Computed values

Task: estimate the PBEsol result for orthorhombic BaSi (barium monosilicide) [Cmcm].
Answer: cell parameter a 4.961 Å, length of lattice vector b 11.96 Å, c 4.092 Å, density ρ 4.525 g/cm^3, mean nearest-neighbour distance 2.919 Å and shortest nearest-neighbor distance 2.470 Å
Measurements on BaSi (Cmcm) find a = 5.028, b = 11.929, c = 4.131 Å (diffraction, on the paper's own axes) and a density of 4.433 g/cm³ (X-ray).